r2SCAN, of the electrons alone, at long wavelengths run on Ruddlesden-Popper SrLa2Al2O7 finished: refractive index = 2.014, birefringence = 0.000
r2SCAN, of the electrons alone, at long wavelengths run on X2-Sc2SiO5 [C2/c] finished: refractive index = 1.903, birefringence = 0.030; vs observed: refractive index = 1.82 (monoclinic C2/c, single crystal, least principal value)
r2SCAN, of the electrons alone, at long wavelengths run on orthorhombic calcium magnesium oxide Ca3MgO4 [No. 65] finished: refractive index = 1.865, birefringence = 0.003
r2SCAN, of the electrons alone, at long wavelengths run on monoclinic MgWO4 finished: refractive index = 2.025, birefringence = 0.210; vs observed: refractive index = 2.016 (at 1064 nm, middle principal value, prisms)